Simulation summary

crystal; space group; system; lab value; theory; calculated band gap [eV]
InMnGaF6; P312; +3% biaxial strain in the (0001) plane; -; r²SCAN+rVV10; 3.00
KVCl6; R-3; -; -; HSE06 hybrid DFT; 1.99
Mg₃BN₃; P4/mmm, no. 123; [001] axis strained uniaxially by +2.4%; -; MS0; 0.91
Mg₆Tl₂N; Fm3̄m, no. 225; -; -; HSE06 hybrid DFT; 0.00
B3P2Sb; P3m1; -; -; HSE06 hybrid DFT; 0.85
ZrHf₃CN₃; Amm2, no. 38; -; -; HSE06 hybrid DFT; 0.00
PbO; Pnma, no. 62; -; PbO (litharge (α, tetragonal), P4/nmm): band gap 1.9 eV; GLLB-SC; 3.32
Ga₄B₂N₄AsP; Cm, no. 8; -; -; HSE06 hybrid DFT; 1.90
GaAl₂N₃; Imm2, no. 44; pressure: 5 GPa; GaAl2N3 (alloy, P63mc): band gap 4.87 eV (film, optical transmittance and reflectance); PBEsol+D3(BJ); 3.22
delafossite ScCuO₂; R3̄m, no. 166; [11̄00] axis strained uniaxially by -1.6%; unstrained ScCuO2 (3-layer polytype, R-3m): optical gap 3.88 eV (powder, UV-vis absorption spectra); DFT (PBEsol); 2.12
Ga₅AlP₄As₂; P3m1, no. 156; [112̄0] axis strained uniaxially by +2%; -; r²SCAN+D3(BJ); 0.73
Al₂In₂N₂PAs; P1, no. 1; -; -; DFT-LDA; 0.70
CdZnSe2; I-42d; -; CdZnSe2 (alloy, F-43m): band gap 2.1 eV (experimental value quoted from Adachi's 2009 compilation); r²SCAN+SOC; 1.25
RhPt₂Mg₃; P4/mmm, no. 123; -; -; DFT (PBEsol); 0.00
SnGe₄Si; Imm2, no. 44; pressure: 3 GPa; -; HSE06 hybrid DFT; 0.66
ScOCl; Pmmn, no. 59; -; -; r²SCAN+D3(BJ); 4.81
HfZr₄S₃Se₇; P3m1, no. 156; [112̄0] axis strained uniaxially by +2%; -; DFT-LDA; 0.17
CaGa₂Te₄; Cccm, no. 66; -; -; evGW0@PBEsol; 1.15
Sr₃BaO₄; Pm3̄m, no. 221; -; -; WC; 2.37
Li₂ZnSiSe₄; I4̄, no. 82; fixed Li₂CdSiSe₄ cell; -; HSE06 hybrid DFT; 3.49
SrHfPd2; P4/mmm; -; -; HSEsol; 0.00
Ba₄PBiO; I4mm, no. 107; under +1.5% shear between [100] and [001]; -; HSEsol; 1.03
Tl₃TeBr; C2/m, no. 12; (100) in-plane biaxial strain of -1.5%; -; DFT-LDA; 0.47
NaYAs2O7; C2; -1% uniaxial strain along [100]; -; DSH; 8.18